DFT results

Formula & Space group & System & Theory & Remark & Result & experimental value \\
\hline
HfTiSi & P4/nmm, no. 129 & (001) facet, 14.5 Å thin film & AM05 & - & DOS within ~0.2 eV of E_F 0.716 states/eV per atom & - \\
CaRhSb2 & P4/nmm & - & DFT (LDA) & doubtful: it includes the strain energy of another functional's geometry & heat of formation -0.7 eV/atom & - \\
K8Sc4In4PO15 & Cm & - & DFT-PBEsol & - & highest spin moment of any atom 0.437 μ_B & - \\
SnPtO4 & I41md, no. 109 & (110) facet, 4.6 Å thin film & DFT (LDA) & - & ionization potential 6.8 eV & - \\
Ba3In4Ge2 & C2/m, no. 12 & V(In)× (next to 1 Ge and 2 In), pure-element reservoirs, 27-atom supercell & optB88-vdW & doubtful: it includes the strain energy of another functional's geometry & defect formation energy 0.9 eV & - \\
Cd4Hg2Se5Te & P3m1, no. 156 & Ga(Hg) (site 2 of 2), sublattice concentration 1/6 & DFT (r2SCAN) & - & substitution energy -0.4 eV & - \\
La2Sc4Ge3O2 & I4/mmm & - & optPBE-vdW & - & DOS within ~0.4 eV of E_F 0.588 states/eV per atom & - \\
Ga6P2As3Sb & Pm, no. 6 & Pb(Ga) (next to 1 As and 3 P), sublattice concentration 1/12 & SCAN & doubtful: it includes the strain energy of another functional's geometry & substitution energy 1.7 eV & - \\
CaSn2Bi2 & Cmcm & (001) surface, 4.6 Å film & DFT-PBEsol & - & average distance from each atom to its closest neighbor 3.086 angstrom; film thickness t from the outermost nuclear positions 3.922 angstrom; separation of the closest pair of atoms 3.004 angstrom & - \\
beta-quartz germanium(IV) oxide & - & - & MACE-MPA-0 (machine-learned potential) & - & mean atomic volume 17 A^3/atom & GeO2 (P42/mnm): volume = 9.26 Å³/atom (diffraction) \\
RuPt2Au & R-3m, no. 166 & (11-20) facet, 5.5 Å thin film & DFT (r2SCAN) & - & vacuum work function 5.1 eV & - \\
VPd5 & Cmmm & - & PBEsol+DMFT & - & maximum dynamically screened moment of a d shell in the paramagnetic state 1.127 μ_B; largest equal-time local magnetic moment of any d shell 2.176 μ_B; quasi-particle mass in units of the bare band mass 1.698 & - \\
Pd3Ni3Sn2 & Pmmm, no. 47 & - & DFT-PBEsol & - & DOS within ~0.4 eV of E_F 0.720 states/eV per atom & - \\
ordered Hf0.5Ti0.5SSe & - & Ta(Hf) in a sheet, sublattice concentration 1/6 & GAM & doubtful & vacuum work function 5.3 eV & - \\
In6PAs2Sb3 & P3m1 & - & DFT (r2SCAN) & - & unit cell dimension a 4.456 angstrom; cell parameter along the c axis 21.86 angstrom & - \\
BaSrZrMnO6 & F-43m, no. 216 & - & DFT-PBEsol & not the ground state & magnetic moment per atom 0.3 Bohr magnetons per atom & - \\